Calculated properties

Crystal, Symmetry, System, Method, Result, experiment
Cu, -, under an applied pressure of 7.5 GPa, PBE, DOS near EF (about ±0.2 eV) 0.290 states/eV per atom; ⟨vF⟩ 11.03 10⁵ m/s, -
CaMnBi2, P4/nmm, -, r²SCAN, DOS near EF (about ±0.2 eV) 0.152 states/eV per atom; largest local spin magnetic moment μ_spin 3.939 Bohr magnetons, "ordered moment = 3.73 μB (for Mn, at 10 K, by neutron diffraction, on a powder)"